We ran PBE on BeHgS2 in P-4m2 and found that its CBM effective mass is 0.17 mₑ.
We ran PET-OMAD-S (machine-learned potential) on L10 PdZn and found that its average volume per atom is 14 Å³ per atom. As measured, it has a volume of 14.06 Å³/atom (diffraction).
We ran PBEsol on L12 NbRh₃ and found that its elastic constant C44 is 201.7 GPa, its orientationally averaged unscreened plasma frequency is 5.689 eV, its product of resistivity and electron mean free path, averaged over directions is 9.379 10⁻¹⁶ Ω m², its polycrystalline Poisson's ratio ν (Hill average) is 0.256, its polycrystalline longitudinal elastic wave velocity vl is 6.544 km/s and its transverse elastic wave velocity in the polycrystal is 3.747 km/s.
We ran PBE on dolomite CaMgC₂O₆ (-3% biaxial strain parallel to (0001), zero out-of-plane strain) (remark: doubtful) and found that its CBM effective mass is 2.05 mₑ.